{"formula": "ordered Sr0.5Ca0.5BiO3", "sg": "R3", "case": "(10-10) biaxial strain, ε = -0.75%", "xc": "rev-vdW-DF2", "energy relative to the unstrained cell [meV/atom]": 0.732, "mean in-plane stress, positive in tension [GPa]": -0.985}
{"formula": "Be4Te3O", "sg": "P-43m", "xc": "r2SCAN meta-GGA", "density [g/cm³]": 5.094, "mean distance to the nearest neighbour [Å]": 2.047, "lattice constant a [Å]": 5.214, "mean distance from Te to its 4 nearest neighbours [Å]": 2.445, "mean distance from O to its 4 nearest neighbours [Å]": 1.807}
{"formula": "ferroelectric orthorhombic hafnia", "case": "(100) biaxial strain, ε = -2%", "xc": "DD-RSH-CAM", "calculated smallest direct gap [eV]": 7.357, "experiment": "unstrained HfO2 (monoclinic, P21/c): smallest direct gap = 5.61 eV (powder, 300 K, diffuse reflectance)"}
{"formula": "CsRbSn2O3", "sg": "R-3m", "case": "at 4.5 GPa", "xc": "DD-r2SCANH", "calculated band gap [eV]": 1.9}
{"formula": "ordered Cd0.2Hg0.4Zn0.4Se", "sg": "R3m", "case": "with the lattice vectors of CdHg2Zn2S5", "xc": "B1WC", "calculated band gap [eV]": 0.9}
{"formula": "LaIr3Cu2", "sg": "P6/mmm", "xc": "DFT (PBEsol)", "lowest optical phonon at the zone centre (negative if imaginary) [cm⁻¹]": 58.50, "resistivity from phonons at 300 K (in the basal plane) [μΩ cm]": 43.60, "resistivity from phonons at 300 K (along c) [μΩ cm]": 36.01, "electron-phonon coupling constant λ": 0.404, "electrons' mean free path at 300 K [nm]": 4.060}
{"formula": "Y3Au2Si", "sg": "P4/mmm", "case": "with the lattice vectors of Y3Au2Ga", "xc": "HSE06 hybrid DFT", "calculated band gap [eV]": 0.0}
{"formula": "Hf3LiAl2", "sg": "P4/mmm", "xc": "r2SCAN+SOC", "energy of formation [eV per atom]": -0.1}